* K2PbSnBr6 (P4/m), at 4 GPa: PBE+D3 cell volume per atom 32.7 Å3/atom
* InGa3Al2N6 (Cm), -1% biaxial strain in the (001) plane: PET-OMat-S+D3(BJ) (machine-learned potential) cell volume per atom 11.6 Å3/atom
* willemite-II Si3N4, at 8 GPa: vdW-DF-cx cell volume per atom 9.5 Å3/atom; vs measured: Si3N4 (P63/m) at ambient pressure: volume = 10.39 Å³/atom (150 K, diffraction)
* Cu2CoSnSe4 (Fmm2), +3% uniaxial strain along [001]: MACE-MPA-0 (machine-learned potential) cell volume per atom 23.1 Å3/atom; vs measured: unstrained Cu2CoSnSe4 (I-42m): volume = 22.72 Å³/atom (diffraction)
* ferroelectric LiTaO3 (R3c), -1% biaxial strain in the (0001) plane: GGA-PBE cell volume per atom 10.7 Å3/atom; vs measured: unstrained LiTaO3 (R3c): volume = 10.57 Å³/atom (293 K, diffraction)
* B2 ScRu, +3% uniaxial strain along [110]: GGA-PBEsol cell volume per atom 16.1 Å3/atom; vs measured: unstrained ScRu (Pm-3m): volume = 16.43 Å³/atom (diffraction)
* MoAsBr (R3m), at 0.5 GPa: PET-MAD-S 1.6+D3(BJ) (machine-learned potential) cell volume per atom 20.3 Å3/atom
* Cd2ZnTe3 (Imm2), +1.5% uniaxial strain along [001]: r²SCAN cell volume per atom 33.0 Å3/atom
* WMo (Cmmm), -1.2% biaxial strain in the (001) plane: RPBE cell volume per atom 15.9 Å3/atom
* AgMgAuSn (F-43m): PW91 cell volume per atom 20.1 Å3/atom
* TiMo (Cmmm): WC cell volume per atom 15.5 Å3/atom
* delta-NbN, at 9 GPa: PET-OMAD-S (machine-learned potential) cell volume per atom 10.2 Å3/atom; vs measured: NbN (Fm-3m) at ambient pressure: volume = 10.52 Å³/atom (diffraction)